First-principles data

Task: estimate the r2SCANh result for LiTiWO4 [P4122].
Answer: volume per atom 10.2 Å^3/atom

Task: estimate the r2SCAN result for ZnKH3 [Pnma].
Answer: volume per atom 15.5 Å^3/atom

Q: What does r2SCAN give for W5B4C3 [P-6m2]?
A: The volume per atom is 10.0 Å^3/atom.

Q: What does r2SCAN give for cesium stannate [Cmcm]?
A: The volume per atom is 21.4 Å^3/atom.

Q: What does r2SCAN give for ZrCa4N3 [P21/m]?
A: The volume per atom is 19.3 Å^3/atom.

As measured, VO2 (P21/c) has a volume of 9.84 Å³/atom (diffraction).
Q: What does r2SCAN give for VO2 [P42nm] (no spin)?
A: The volume per atom is 9.7 Å^3/atom.

Q: What does r2SCAN give for Ta3Sr2NaO9 [P-3c1]?
A: The volume per atom is 12.8 Å^3/atom.

Q: What does r2SCAN give for CaHg2 [P6/mmm]?
A: The volume per atom is 25.2 Å^3/atom.

Q: What does r2SCAN+rVV10 give for HgCaO2 [C2/m]?
A: The volume per atom is 16.3 Å^3/atom.

Task: estimate the r2SCAN result for TiCoTe [F-43m].
Answer: volume per atom 17.0 Å^3/atom

Task: estimate the HSE06 result for Ti2InLaO6 [Fm-3m].
Answer: volume per atom 12.0 Å^3/atom

Q: What does r2SCAN give for GeSi3C4 [I-42m]?
A: The volume per atom is 10.7 Å^3/atom.

Task: estimate the r2SCAN+U result for V2ZnCu4O8 [P-4].
Answer: volume per atom 12.2 Å^3/atom

Q: What does r2SCAN+U give for Ti2B3O8 [C2]?
A: The volume per atom is 8.3 Å^3/atom.

Task: estimate the r2SCAN result for Be4Co3Fe [Im-3m].
Answer: volume per atom 8.8 Å^3/atom

Q: What does r2SCAN+rVV10 give for Bi2Hg [P-3m1]?
A: The volume per atom is 32.2 Å^3/atom.

Q: What does r2SCAN give for Li3Pt2In3 [P-4m2]?
A: The volume per atom is 16.8 Å^3/atom.

Task: estimate the r2SCAN result for Ba3SrGa3Al3O12Te [P1].
Answer: volume per atom 19.6 Å^3/atom

Task: estimate the r2SCAN result for WCa3N3 [Cmcm].
Answer: volume per atom 16.5 Å^3/atom

Task: estimate the r2SCAN+rVV10 result for SnBaRb2Te4 [I-42m].
Answer: volume per atom 39.1 Å^3/atom

Task: estimate the r2SCANh result for RuP3 [Im-3].
Answer: volume per atom 16.0 Å^3/atom

Task: estimate the r2SCAN result for Al2Ru [P6222].
Answer: volume per atom 13.8 Å^3/atom

Q: What does r2SCAN+rVV10 give for SnPbTe2 [R-3m]?
A: The volume per atom is 33.0 Å^3/atom.

When CaO (Fm-3m) is measured, the volume is 13.92 Å³/atom (298 K, diffraction).
Task: estimate the HSE06 result for CaO [P63/mmc].
Answer: volume per atom 13.9 Å^3/atom